First-principles data

SevenNet-l3i5 (machine-learned potential) predicts that the tungsten iron boride W₃FeB₈ [P3m1] has a softest optical mode frequency at q = 0 (negative if unstable) of 55.04 1/cm. GGA-PBE gives Al₅CuRu₂IrCo [Pm] a net magnetic moment μ of 0.02 μB per atom. r²SCAN gives rock-salt GeC ((001) in-plane biaxial strain of -3%) a softest optical mode frequency at q = 0 (negative if unstable) of -297.6 1/cm. r²SCAN predicts that ScAlO3 [R3c] has a Θ_D (elastic) of 803.9 K. SevenNet-l3i5 (machine-learned potential) gives cubic perovskite AlYO₃ a G_VRH of 122.9 GPa, a Hill-averaged Young's modulus of 305.8 GPa, a C11 of 336.1 GPa, a C12 of 130.9 GPa, a C44 of 138.6 GPa and a VRH Poisson's ratio of 0.244. r²SCAN+D3(BJ) gives Mo₃WSeTe₇ [Pm] ((001) in-plane biaxial strain of +0.8%) a distance from tellurium to the furthest atom in its first coordination sphere of 2.829 angstrom and a lattice strain perpendicular to the (001) planes of -1.264 %. GGA-PBE gives intermetallic RuCuAl₄ [P4/nmm] ((001) in-plane biaxial strain of -2%) a mean atomic volume of 16.3 Å^3/atom. DFT-LDA gives intermetallic NbMoRuCo [Pmmm] ((100) in-plane biaxial strain of +0.5%) an electronic density of states near the Fermi level (within about 0.2 eV) of 1.030 states/eV per atom, a mean carrier speed at the Fermi energy of 4.627 10⁵ m/s, an elastic strain energy of 0.574 meV/atom and an average in-plane stress (tensile positive) of 1.402 GPa. GGA-PBEsol predicts that a two-dimensional (2D) nanosheet of tantalum molybdenum sulfide TaMoS₄ has an electronic density of states near the Fermi level (within about 0.2 eV) of 0.440 states/eV per atom. GGA-PBEsol predicts that the cadmium manganese selenide CdMnSe₂ [Pm] ((100) in-plane biaxial strain of +3%) has a computed energy band gap of 0.77 eV. GGA-PBEsol gives KGe3P3 [Pmc21] an electron effective mass m* of 0.43 m0. PBE+U predicts that Eu2NiMoO6 [Fm-3m] has a lattice parameter a of 7.950 angstrom. r²SCAN gives MgLa6In [P4/mmm] a mean atomic volume of 33.3 Å^3/atom. revPBE+D3(BJ) predicts that Na₃Cl₂Br [P6̄m2] has a mean atomic volume of 23.6 Å^3/atom. PBE+D3 gives ordered In₀.₇₅Ga₀.₂₅As [P4̄3m] (at the lattice parameters of In₃GaP₄) a computed lowest direct bandgap of 0.259 eV. Experimentally, unstrained In0.75Ga0.25As (alloy, F-43m) has a band gap of 0.57 eV (12 K, band-to-band photoluminescence peak). GGA-PBE gives the tantalum oxide Ta₂O₅ [Pmm2] ((100) in-plane biaxial strain of +3%) an electron effective mass m* of 0.59 m0. PBE+D3(BJ) gives SbGaSe₂Te [R3m] a formation enthalpy of -0.26 eV/atom. PBEsol+D3(BJ) predicts that elpasolite Cs2NaBiF6 [Fm-3m] has an electron effective mass m* of 1.52 m0. PET-OMAD-S (machine-learned potential) gives wurtzite GaN [P6₃mc] ((0001) in-plane biaxial strain of +1%) an elastic strain energy of 2.910 meV/atom and an average in-plane stress (tensile positive) of 3.990 GPa. GGA-PBE predicts that tetragonal ZrOS ((001) in-plane biaxial strain of +2%) has a computed lowest direct bandgap of 0.942 eV. TPSS gives ordered Ta₀.₅Nb₀.₅C [P4/mmm] (uniaxial [110] strain of +1.5%) an electronic density of states near the Fermi level (within about 0.2 eV) of 0.338 states/eV per atom, a mean carrier speed at the Fermi energy of 8.532 10⁵ m/s, an elastic strain energy of 4.095 meV/atom and a σ_uniaxial (tensile > 0) of 8.405 GPa. GGA-PBEsol predicts that MnCoNi2 [Pmmm] (+1.5% biaxial strain in the (010) plane) has a net magnetic moment μ of 0.00 μB per atom. PET-OMAD-S (machine-learned potential) gives intermetallic IrAl₃ [P6₃/mmc] a formation enthalpy of -0.63 eV/atom. GGA-PBE predicts that Cs2Mg5V2Sn [I4/mmm] has a computed lowest unoccupied minus highest occupied band energy on the Brillouin-zone sampling grid (can exceed the band gap, 0 if smaller than 0.1 eV) of 0.00 eV. GGA-PBEsol gives a sheet of Sb2Se3 (+4% biaxial strain in its plane) an average nearest-neighbor distance of 2.686 angstrom, an out-of-plane distance between the outermost atoms of 5.617 angstrom, a shortest Sb–neighbor distance in the first coordination shell of 2.589 angstrom and a distance from antimony to the furthest atom in its first coordination sphere of 3.082 angstrom. GGA-PBEsol predicts that SnGeSi₄O₁₂ [C2] has a formation enthalpy of -2.39 eV/atom. GGA-PBEsol gives MgGeN₂ [R3m] ((0001) in-plane biaxial strain of +1.5%) a lattice parameter a of 3.248 angstrom, a lattice constant c of 16.10 angstrom, a density of 4.232 g/cm3, an average nearest-neighbor distance of 1.888 angstrom, a shortest Mg–neighbor distance in the first coordination shell of 2.008 angstrom and a distance from magnesium to the furthest atom in its first coordination sphere of 2.143 angstrom. As measured, unstrained MgGeN2 (Pna21) has a density of 4.41 g/cm³ (X-ray density, X-ray powder diffraction). GGA-PBEsol predicts that ordered Si₀.₅Ge₀.₅ [R3̄m] (uniaxial [112̄0] strain of +1%) (remark: without LO-TO splitting) has a highest Γ-point phonon frequency of 478 1/cm. When Si0.5Ge0.5 (diamond-type random alloy, Fd-3m) is measured, the highest zone-centre phonon is 490 cm⁻¹ (film, 300 K, Raman scattering). GGA-PBEsol gives hexagonal CdS ((112̄0) in-plane biaxial strain of +2.4%) (remark: without LO-TO splitting) a highest Γ-point phonon frequency of 285 1/cm. Experiment gives CdS (F-43m) a highest zone-centre phonon of 246 cm⁻¹ (film, 4.1 nm, 100 K, in situ resonant Raman). r²SCAN predicts that ordered Sn₀.₅Ge₀.₂₅Si₀.₂₅ [Pmm2] ((001) in-plane biaxial strain of -2%) (remark: doubtful) has an electronic density of states near the Fermi level (within about 0.2 eV) of 0.036 states/eV per atom. GGA-PBE gives the molybdenum phosphide MoP₂ [C2/m] (+3% (001) biaxial strain, out-of-plane dimension fixed) a computed energy band gap of 0.00 eV. When unstrained MoP2 (orthorhombic Cmc21) is measured, the band gap is 0 eV (metallic, no gap). GFN1-xTB (tight binding) gives ordered Ga₀.₈In₀.₂N [R3̄m] ((0001) in-plane biaxial strain of +0.5%) a mean atomic volume of 11.8 Å^3/atom.